How well do first-principles methods describe Ba2BO3Br (P-3m1)?

Lattice constant a: calculated: r2SCAN meta-GGA 5.529 Å; HSE06 hybrid DFT 5.517 Å | lab: 5.516 Å
Lattice constant c: calculated: HSE06 hybrid DFT 11.14 Å; r2SCAN meta-GGA 11.06 Å | lab: 11.019 Å